Computed values

Stillinger-Weber (force field) run on Hg4SeSTe2 in Pm, no. 6 finished: volume = 29.9 Å³ per atom
SevenNet-0+D3(BJ) (machine-learned potential) run on Mo4S5Se3 in P3m1, neutral S-on-Mo antisite (site 4 of 4), 36-atom cell, from the pure elements finished: defect formation energy = 4.48 eV
DFT-PBEsol run on indium orthotantalate in Cmcm, no. 63 finished: energy of formation = -2.25 eV per atom
optB86b-vdW run on ordered W0.5Mo0.5Se2 in P-6m2, no. 187, neutral selenium monovacancy (V_{Se}) (next to 3 Mo), pure-element reservoirs, 24-atom supercell (remark: doubtful: it includes the strain energy of another functional's geometry) finished: defect formation energy = 2.95 eV
DFT-PBEsol run on PbSnO2 in P21/m, sheet, 1 layer finished: theoretical smallest direct gap = 2.729 eV
PET-OMAD-S (machine-learned potential) run on Sn3Ge3Se3Te2S in Amm2 (remark: doubtful: the cell and its end members may not have kept one structure) finished: energy of mixing from SnGeSeTe and SnGeSeS in the Amm2 structure = 13.63 meV/atom
PET-MAD-S 1.6 (machine-learned potential) run on TaMoS3Se in P3m1, no. 156, neutral molybdenum on the selenium site (Mo_{Se}), pure-element reservoirs, 24-atom supercell (remark: doubtful: it includes the strain energy of another functional's geometry) finished: defect formation energy = 3.92 eV
DFT-r2SCAN run on WTaSTe3 in Pm (remark: doubtful: it includes the strain energy of another functional's geometry) finished: energy of formation = -0.36 eV per atom
DFT-r2SCAN run on W3Au5 in Im-3m, no. 229 finished: energy of formation = 0.80 eV per atom
RPBE run on Zn3SSe2 in P6_3mc, no. 186, (10-10) surface, film 3.4 angstroms in thickness finished: surface energy = 0.21 J/m²
HSE06@PBE run on aluminium arsenide, (110) surface, film 12.2 angstroms in thickness finished: ionization potential = 5.74 eV [measured: AlAs (F-43m): ionisation energy 6 eV]
DFT-PBEsol run on m-zirconium(IV) oxide, (001) surface, film 10.6 angstroms in thickness finished: theoretical band gap = 3.69 eV [measured: bulk ZrO2 (P21/c): band gap 5.5 eV]
MACE-MPA-0 (machine-learned potential) run on Pd3In in Pm-3m, no. 221 finished: volume = 16.8 Å³ per atom
RPBE run on NbZrTiN3 in Fmm2, no. 42 finished: theoretical band gap = 0.00 eV
HSE06@PBE run on GeO2 in Pa-3, (001) surface, 7.1 Å film finished: theoretical band gap = 3.08 eV [measured: bulk GeO2 (rutile, P42/mnm): band gap 4.68 eV]
PET-OMat-S (machine-learned potential) run on Pt3Au2Ag in Amm2, no. 38, neutral boron interstitial (B_{i}), pure-element reservoirs, 36-atom supercell finished: defect formation energy = -0.08 eV
HSE06@PBE run on SnPS3, sheet finished: ionization potential = 6.24 eV
DFT-PBEsol run on ordered Hf0.5Ti0.5B in Pmn2_1, no. 31, (100) surface, film 9.4 angstroms in thickness finished: work function = 3.75 eV
PET-MAD-S 1.6+D3(BJ) (machine-learned potential) run on chalcopyrite lithium gallium ditelluride finished: volume = 29.2 Å³ per atom
HSE06@PBE run on K3AuGe4 in Pmmn, (100) surface, 16.4 Å film finished: ionization potential = 3.31 eV
DFT (LDA) run on SnPt2Se6 in C2/m, no. 12, two-dimensional structure, 2-layer stack finished: ionization potential = 5.35 eV
HSE06@PBE run on PtSSe, sheet (remark: doubtful) finished: electron affinity = 4.55 eV
revPBE run on Pt2Si in I4/mmm, (100) surface, 9.9 Å film finished: work function = 4.90 eV [measured: Pt2Si (I4/mmm): work function 5.6 eV (approximate mid-value of reported values)]
PW91 run on W4GaS8 in F-43m, no. 216, (001) surface, film 4.9 angstroms in thickness (remark: doubtful: it includes the strain energy of another functional's geometry) finished: surface energy = 0.44 J/m²
PET-OMAD-S (machine-learned potential) run on La2Bi in I4/mmm, (100) surface, 4.6 Å film finished: surface energy = 0.61 J/m²
DFT-PBEsol run on B2 PdAl in Pm-3m, no. 221, (110) surface, film 4.4 angstroms in thickness finished: density of states within about 0.2 eV of the Fermi level = 0.497 states/eV per atom
PET-MAD-S 1.6 (machine-learned potential) run on HfZrTiN3 in Imm2, no. 44 finished: volume = 11.2 Å³ per atom
BLYP run on TiAuCu2 in P4/mmm, no. 123, (110) surface, film 4.5 angstroms in thickness finished: net moment = 0.12 μB per atom
HSE06@PBE run on ordered AgBr0.5I0.5 in R3m, no. 160, chlorine replacing bromine (Cl_{Br}), 1 in every 7 substituted finished: theoretical widest gap near the Fermi level = 2.095 eV, theoretical gap between filled and empty levels = 2.095 eV
optB88-vdW run on anti-CdCl2-type Cs2O in R-3m, (11-20) surface, 8.2 Å film finished: electron affinity = 1.71 eV [measured: Cs2O (R-3m): electron affinity 0.6 eV]
MACE-MPA-0 (machine-learned potential) run on C49 HfSi2 in Cmcm finished: volume = 16.1 Å³ per atom [measured: volume 16.23 Å³/atom (diffraction)]
DFT-PBE run on IrPtO4 in Cmmm, no. 65, (100) surface, film 9.7 angstroms in thickness finished: density of states within about 0.2 eV of the Fermi level = 0.716 states/eV per atom